We ran r²SCAN+U on monoclinic NiV2O6 in #14 and found that its largest atomic moment is 1.65 μB, its magnetisation is 0.00 T and its lead of parallel spins over the best other order is -2 meV per magnetic atom. We ran r2SCAN meta-GGA on tetragonal TiTaPt4Zn2 in #123 (remark: the magnetic order is undecided) and found that its largest atomic moment is 0.24 μB, its magnetisation is 0.07 T, its size of the spin polarisation at Fermi level is 40 % and its lead of parallel spins over the best other order is 2 meV per magnetic atom. We ran r²SCAN+U on cubic ZnMo2O4 in #227 and found that its largest atomic moment is 1.74 μB, its magnetisation is 0.00 T and its lead of parallel spins over the best other order is -226 meV per magnetic atom. We ran r²SCAN+U on rhombohedral InMoO3 in #148 and found that its largest atomic moment is 1.78 μB, its magnetisation is 0.00 T and its lead of parallel spins over the best other order is -99 meV per magnetic atom. When CaMnNCl in Pmmn is calculated with r2SCAN meta-GGA, the largest atomic moment is 3.40 μB, the magnetisation is 0.00 T and the lead of parallel spins over the best other order is -628 meV per magnetic atom. We ran r²SCAN+U on LiMnF3 in R3c and found that its largest atomic moment is 4.23 μB, its magnetisation is 0.00 T and its lead of parallel spins over the best other order is -15 meV per magnetic atom. We ran HSE06 hybrid DFT on tetragonal TiTaO4 in #113 and found that its largest atomic moment is 0.69 μB, its magnetisation is 0.00 T and its lead of parallel spins over the best other order is -3 meV per magnetic atom. We ran r²SCAN+U on tetragonal TiTaVO6 in #102 and found that its largest atomic moment is 1.52 μB, its magnetisation is 0.00 T and its lead of parallel spins over the best other order is -2 meV per magnetic atom. When monoclinic Ti3O5 in #9 is calculated with r²SCAN+U, the largest atomic moment is 0.66 μB, the magnetisation is 0.00 T and the lead of parallel spins over the best other order is -2 meV per magnetic atom. When K2NiF4-type Sr2MnO4 is calculated with r²SCAN+U, the largest atomic moment is 2.55 μB, the magnetisation is 0.00 T and the lead of parallel spins over the best other order is -57 meV per magnetic atom. In the lab, it shows an ordered moment of 2.42 μB (K2NiF4 type, for Mn, along c, neutron diffraction). When triclinic Ca2Co11O22 in #2 is calculated with r²SCAN+U, the largest atomic moment is 1.02 μB, the magnetisation is 0.00 T and the lead of parallel spins over the best other order is -20 meV per magnetic atom. We ran r²SCAN+U on monoclinic Gd3Ti4SbO14 in #4 (remark: the magnetic order is undecided) and found that its largest atomic moment is 6.86 μB, its magnetisation is 0.00 T and its lead of parallel spins over the best other order is -1 meV per magnetic atom. When monoclinic NiCo2(AsO4)2 in #12 is calculated with r²SCAN+U, the largest atomic moment is 2.62 μB, the magnetisation is 0.00 T and the lead of parallel spins over the best other order is -7 meV per magnetic atom. We ran r2SCAN meta-GGA on Bi3Co3O11 in Pn-3 (remark: the magnetic order is undecided) and found that its largest atomic moment is 0.45 μB, its magnetisation is 0.13 T, its size of the spin polarisation at Fermi level is 100 % and its lead of parallel spins over the best other order is 1 meV per magnetic atom. We ran r²SCAN+U on NiV2O5 in Cmcm and found that its largest atomic moment is 1.68 μB, its magnetisation is 0.00 T and its lead of parallel spins over the best other order is -2 meV per magnetic atom. When hexagonal Li2HfV6N9 in #182 is calculated with r2SCAN meta-GGA (remark: the magnetic order is undecided), the largest atomic moment is 0.94 μB, the magnetisation is 0.02 T, the size of the spin polarisation at Fermi level is 81 % and the lead of parallel spins over the best other order is 3 meV per magnetic atom. When orthorhombic Mn3CrO4 in #65 is calculated with r²SCAN+U, the largest atomic moment is 4.20 μB, the magnetisation is 0.00 T and the lead of parallel spins over the best other order is -85 meV per magnetic atom. We ran r2SCAN meta-GGA on rhombohedral FeIn2SnO6 in #146 (remark: the magnetic order is undecided) and found that its largest atomic moment is 3.44 μB, its magnetisation is 0.00 T and its size of the spin polarisation at Fermi level is 0.00 %. We ran r2SCAN meta-GGA on NaCa3Gd4Ti3Ta4NbO28 in P1 and found that its largest atomic moment is 6.81 μB, its magnetisation is 0.00 T and its lead of parallel spins over the best other order is -2 meV per magnetic atom. We ran r2SCAN meta-GGA on MgTi5O8 in F-43m and found that its largest atomic moment is 0.80 μB, its magnetisation is 0.00 T and its lead of parallel spins over the best other order is -197 meV per magnetic atom. We ran r²SCAN+U on Cu2O(SeO3)-II and found that its largest atomic moment is 0.69 μB, its magnetisation is 0.00 T and its lead of parallel spins over the best other order is -6 meV per magnetic atom. In experiments on Cu2O(SeO3) (P213), the saturation moment per atom is 0.151 μB (single crystal, 5 K, magnetometry). In experiments on Cu2O(SeO3) (cubic chiral, P213), the ordered moment is 0.92 μB (for Cu, 20 K, neutron powder diffraction). When tetragonal UMnC2 in #129 is calculated with r2SCAN meta-GGA, the largest atomic moment is 2.73 μB, the magnetisation is 0.00 T, the size of the spin polarisation at Fermi level is 0.00 % and the lead of parallel spins over the best other order is -32 meV per magnetic atom. We ran r2SCAN meta-GGA on rhombohedral Co4PtGa5 in #166 and found that its largest atomic moment is 1.28 μB, its magnetisation is 0.00 T, its size of the spin polarisation at Fermi level is 0.00 % and its lead of parallel spins over the best other order is -28 meV per magnetic atom. When tetragonal LiCu2InS4 in #82 is calculated with r²SCAN+rVV10 (remark: the magnetic order is undecided), the largest atomic moment is 0.16 μB, the magnetisation is 0.05 T, the size of the spin polarisation at Fermi level is 7 % and the lead of parallel spins over the best other order is 2 meV per magnetic atom. We ran r²SCAN+rVV10 on orthorhombic VS in #63 and found that its largest atomic moment is 2.27 μB, its magnetisation is 0.00 T and its lead of parallel spins over the best other order is -308 meV per magnetic atom. When triclinic CuWO4 in #2 is calculated with r²SCAN+U (remark: the magnetic order is undecided), the largest atomic moment is 0.77 μB, the magnetisation is 0.04 T and the lead of parallel spins over the best other order is -0.3 meV per magnetic atom. When CuWO4 (triclinic cuproscheelite, P-1) is measured, the ordered moment is 0.67 μB (for Cu). We ran r2SCAN meta-GGA on Fe5Al2Si6 in I-4 and found that its largest atomic moment is 0.91 μB and its magnetisation is 0.00 T. We ran r2SCAN meta-GGA on orthorhombic VGe in #62 and found that its largest atomic moment is 1.48 μB, its magnetisation is 0.00 T, its size of the spin polarisation at Fermi level is 0.00 % and its lead of parallel spins over the best other order is -82 meV per magnetic atom. We ran r²SCAN+U on orthorhombic MgV3O7 in #59 (remark: the magnetic order is undecided) and found that its largest atomic moment is 0.71 μB, its magnetisation is 0.09 T and its lead of parallel spins over the best other order is -1 meV per magnetic atom. When monoclinic KO2 in #15 is calculated with HSE06+D3 (remark: the magnetic order is undecided), the largest atomic moment is 0.31 μB and the magnetisation is 0.22 T. We ran r²SCAN+U on monoclinic Fe4B6O13 in #9 and found that its largest atomic moment is 3.32 μB, its magnetisation is 0.00 T and its lead of parallel spins over the best other order is -34 meV per magnetic atom. We ran r2SCAN meta-GGA on Cr3TcBe in R3m and found that its largest atomic moment is 2.38 μB and its magnetisation is 0.00 T.